| compound | symmetry | system | measured | functional | remark | calculated band gap [eV] |
|---|---|---|---|---|---|---|
| AlTl₂LiCl₆ | Fm3̄m, no. 225 | - | - | LDA (VWN) | doubtful: the result may owe much to the strain of another method's geometry | 3.89 |
| Zn₃Pb₃Te₅Se | Cm, no. 8 | - | - | r2SCAN+rVV10 | - | 0.76 |
| AlZn₂Mn₃ | Cmmm, no. 65 | - | - | r²SCAN | - | 0.00 |
| NaYS₂ (sodium yttrium sulfide) | R3̄m, no. 166 | - | NaYS2 (R-3m): band gap 4.01 eV (doped, band edge in photoluminescence excitation) | GW (G0W0 from r2SCAN) | - | 3.85 |
| AuY₃Mg₃Si₂ | P6̄2m, no. 189 | - | - | r²SCAN | - | 0.00 |
| Cd2N2Se3S3 | P1 | - | - | vdW-DF-cx | - | 0.00 |
| CoPd2Al3 | P-3m1 | - | - | vdW-DF2 | - | 0.00 |
| PbCs₂Br₄ | C2/m, no. 12 | biaxially strained by +1% in the (010) plane | - | DD-RSH-CAM | - | 5.04 |
| NbV | Fd3̄m, no. 227 | - | - | GW (G0W0 from PBE) | - | 0.00 |
| Sn₃Tl₇ | C2/m, no. 12 | - | - | HSEsol | - | 0.00 |
| WHfCrN₃ | P3m1, no. 156 | - | - | HSE | - | 0.00 |
| w-aluminum nitride | - | - | band gap 6.2 eV (wurtzite, 300 K, direct) | DD-RSH-CAM | - | 6.39 |
| CaAl2O4 | Cmcm | - | - | TASK | - | 6.53 |
| ordered GaP₀.₅Sb₀.₅ | C2/m, no. 12 | - | - | HSE12s | - | 0.00 |
| Pb3ZnS4 | P4/mmm | on the lattice of Pb3SnS4 | - | optB88-vdW | - | 0.55 |
| Au₂MgCaBa | I4̄m2, no. 119 | - | - | HSE12s | - | 0.00 |
| TaCs₃O₂S₂ | Imm2, no. 44 | at 1.5 GPa | - | DSH | - | 5.76 |
| ordered In₀.₅Al₀.₅Sb | P4̄m2, no. 115 | - | - | HISS+SOC | - | 1.35 |
| Ru₃NbTaTi | P4mm, no. 99 | - | - | HSE12 | - | 0.00 |
| MnSn₂O₄ | P4₂/mbc, no. 135 | - | - | HSE | not the ground state; doubtful | 0.35 |
| MoRhNi | P63/mmc | on the lattice of TaRhNi | - | LDA+SOC | - | 0.00 |
| PtRh₅ | P4/mmm, no. 123 | - | - | HSEsol | - | 0.00 |
| CsBaSrO6I | R3 | - | - | r²SCAN | doubtful | 3.10 |
| Au (gold) | Fm3̄m, no. 225 | [110] axis strained by +3%, remaining dimensions unchanged | unstrained Au (Fm-3m): band gap 0 eV (a metal, no gap) | revTPSS | - | 0.00 |
| chalcopyrite CuAlS2 | I-42d | +3% uniaxial strain along [001] | unstrained CuAlS2 (chalcopyrite, I-42d): band gap 3.49 eV (direct) | HSE | - | 3.15 |
| PtGe (platinum monogermanide) | P3m1, no. 156 | - | PtGe (phase not stated): band gap 0 eV (a metal, no gap) | HSE | - | 0.00 |
| Zn₂Cd₃PbSe₆ | Cm, no. 8 | - | - | evGW0@r2SCAN | - | 2.13 |
| LiSbTe₂ | R3̄m, no. 166 | - | - | GW (G0W0 from r2SCAN) | - | 1.22 |
| LiSb₃O₄Cl₂ | Amm2, no. 38 | under biaxial strain of +3% in the (100) plane, other dimensions fixed | - | r²SCAN | - | 2.31 |
| GaK₂Cl₅ | I4mm, no. 107 | - | - | HSE | - | 4.95 |
| ZnPbTe₂ | P3m1, no. 156 | - | - | HSE | - | 0.75 |
| Mg₂FeH₆ (magnesium iron hydride) | Fm3̄m, no. 225 | - | - | r²SCAN | - | 2.44 |